Simulation summary

PBEsol gives In6O12W [No. 148] (biaxially strained by +4.5% in the (0001) plane) a strain component in the direction normal to (0001) of -3.550 %.
PBE gives cubic NNb a volume of 11 Å³/atom. When it is measured, the volume is 10.52 Å³/atom (diffraction).
PBEsol predicts that a two-dimensional crystal of Ga2In4SSe5 (biaxial in-plane strain ε = -1.5%) (remark: doubtful) has an electron affinity (EA) of 4.1 eV.
PBEsol gives C5GePb4 [No. 160] a volume of 17 Å³/atom.
PBE gives AgInO [No. 67] a volume of 21 Å³/atom.
r2SCAN+D3(BJ) predicts that zinc-blende BP [F-43m] has an incompressibility of 173 GPa. When it is measured, the bulk modulus is 173 GPa.
LAK predicts that Ge5Sn3 [No. 8] has a N(E) within ~0.2 eV of EF of 0.079 states/eV per atom.
r2SCAN gives W3Mo5N8 [P-6m2] a volume of 10 Å³/atom.
PBEsol+D3(BJ) predicts that Al4N3P [No. 187] (remark: doubtful: it relaxed to a cell whose proportions differ from the given one's by over 8%) has an average electron effective mass of 0.18 m_0.
PET-MAD-S 1.6 (machine-learned potential) gives Ge2Si3Sn [No. 44] (uniaxial [100] strain of -0.8%) a volume of 23 Å³/atom.
SevenNet-0 (machine-learned potential) gives CuMg4S5 [No. 139] a volume of 17 Å³/atom.
B3LYP predicts that Cd2SnGeO6 [R3] (on the lattice of Zn2SnGeO6) has a calculated minimum vertical band gap of 3.419 eV.
rVV10 gives BiSbAs2O8 [Pm] (+2% uniaxial strain along [001]) a calculated minimum vertical band gap of 3.098 eV.
PBEsol gives a two-dimensional crystal of STeV a calculated electronic band gap of 0.0 eV.
PBEsol gives KEuPd5Zn5 [Cmm2] (on the lattice of KEuPd5Cu5) (remark: doubtful) a N(E) within ~0.4 eV of EF of 0.747 states/eV per atom and a spin polarization ratio near the Fermi energy of 47.63 %.
PBE0 gives NaO6YZr2 [No. 38] a calculated minimum vertical band gap of 6.093 eV.
PBEsol gives W8CoNiSi2 [P422] (-3% biaxial strain in the (001) plane) a N(E) within ~0.4 eV of EF of 0.570 states/eV per atom, a strain energy Es of 50.38 meV per atom and an average in-plane normal stress (+ tensile, − compressive) of -19.38 GPa.
PBE predicts that SnCdSe2 [P4/mmm] (-2.4% uniaxial strain along [001]) (remark: doubtful) has a mean magnitude of the group velocity on the Fermi surface of 6.882 10⁵ m/s.
r2SCAN predicts that AgAlTe2 [No. 122] has a hole conductivity effective mass (directional harmonic mean) of 0.315 m_0.
r2SCAN predicts that CoRhRu2 [No. 25] (biaxially strained by +3% in the (001) plane) has a N(E) within ~0.4 eV of EF of 1.091 states/eV per atom and a max. atomic spin moment ms of 1.918 Bohr magnetons.
PBEsol gives Li4TeO5 [P-1] (-4.5% biaxial strain in the (010) plane, other dimensions held) an average electron effective mass of 0.74 m_0.
PET-OMAD-S (machine-learned potential) predicts that Pd [Fm-3m] (-1% biaxial strain in the (110) plane) has a volume of 14 Å³/atom. When unstrained Pd (Fm-3m) is measured, the volume is 14.75 Å³/atom (diffraction).
r2SCAN predicts that rock-salt HfN (biaxially strained by -1.5% in the (001) plane) (remark: doubtful) has a strain energy Es of 12.29 meV per atom.
SCAN predicts that H2NiO2 [P3m1] (remark: not the ground state; doubtful: it includes the strain energy of another functional's geometry) has an E_form of -0.9 eV per atom. As measured, H2NiO2 (P-3m1) has a formation enthalpy of -129.1 kcal/mol (298 K, EMF and calorimetry).